Computed values

According to PET-OMAD-S+D3(BJ) (machine-learned potential), WMoS2Se2 (P-6m2) (-1.5% biaxial strain in the (0001) plane) has an atomic volume of 17.1 Å3/atom.

At the PBEsol level, Ni₅PtSi₃ (#38) (+2.4% biaxial strain in the (001) plane, other dimensions held) shows an average DOS within approximately ±0.2 eV of the Fermi level of 0.280 states/eV per atom, an energy difference ΔE with respect to the unstrained lattice of 17.30 meV per atom and a half-trace of the in-plane stress tensor (compression negative) of 9.605 GPa.

At the EAM (force field) level, Ag2CuAl9 (P4/mmm) (+0.8% biaxial strain in the (001) plane) shows an atomic volume of 16.4 Å3/atom.

According to PBE0, LaCeO3 (P3m1) has a calculated band gap Eg of 3.29 eV.

According to LDA, SnMnCaO₄ (#74) (+2% uniaxial strain along [100]) has an atomic volume of 13.3 Å3/atom.

At the PBEsol level, TaWMo2P4 (Amm2) (+2% biaxial strain in the (001) plane) shows an atomic volume of 14.8 Å3/atom.

According to r²SCAN, NbHf₂CN₂ (#164) has an average DOS within approximately ±0.2 eV of the Fermi level of 0.291 states/eV per atom.

At the PET-OMat-S (machine-learned potential) level, NiZr₂ (#140) shows an atomic volume of 18.5 Å3/atom. Experimentally, it has a volume of 18.47 Å³/atom (diffraction).

According to PBE0@PBE, MoWS₃Se (#8) has a calculated band gap Eg of 2.12 eV.

At the r²SCAN level, MoWNb₂O₈ (#47) shows an average DOS within approximately ±0.4 eV of the Fermi level of 0.440 states/eV per atom.

At the PBEsol+D3(BJ) level, magnesium oxide (#225) shows an average ε∞ of 3.212, a long-wavelength index of refraction (isotropic average) of 1.792 and an extraordinary minus ordinary refractive index of 0.000. In experiments on it, the electronic permittivity is 2.95 (rocksalt, single crystal, 295 K, infrared reflectance) and the refractive index is 1.74 (periclase, visible light).

According to PBE, AlCuCo₂ (#123) has a magnetic moment per atom of 0.32 μ_B/atom.

According to PBE+D3(BJ), selenium (#51) (-3% biaxial strain in the (001) plane) has an average DOS within approximately ±0.2 eV of the Fermi level of 0.433 states/eV per atom, an average vF of 10.91 10⁵ m/s and a half-trace of the in-plane stress tensor (compression negative) of -3.144 GPa.

At the PET-MAD-S 1.6 (machine-learned potential) level, GaIn₃Te₂Se₂ (#22) shows an E_form of -0.41 eV atom⁻¹.

At the PBE level, CSi₅ (#157) shows a calculated band gap Eg of 0.00 eV.

At the PBE level, delafossite AlAuO₂ (#166) (at 6 GPa) shows a relative volume change of -3.899 %.

According to PET-OMat-S (machine-learned potential), Pb₄ZrGe₅ (#82) has a bulk modulus B of 39 GPa.

According to PBE, ordered Na₀.₅Li₀.₅S (#156) has a me* of 0.48 m_e.

According to PBE, PdPtCoMn (#25) (-1% uniaxial strain along [100]) has a magnetic moment per atom of 0.00 μ_B/atom.

At the PBEsol level, ScInN2 (R-3m) shows a lattice parameter along the a axis of 3.252 Å, a c lattice constant of 15.57 Å, a crystallographic density Dx of 6.561 g/cm^3, a ⟨dNN⟩ of 2.264 Å, a shortest N–X distance (X in the first shell) of 2.245 Å and a maximum first-shell bond length around nitrogen of 2.321 Å.

At the PBE+D3(BJ) level, W2Re2S7Se (Pm) shows a calculated band gap Eg of 0.00 eV.

According to LAK, LiMg (#221) (on the lattice of MgAg) has a calculated band gap Eg of 0.00 eV.

At the PET-OMat-S (machine-learned potential) level, CuAl7 (P-6m2) shows an E_form of 0.00 eV atom⁻¹.

According to PBE+U, olivine lithium iron phosphate has an E_form of -2.49 eV atom⁻¹. As measured, LiFePO4 (Pnma) has a formation enthalpy of -1616 kJ/mol (triphylite, 298 K).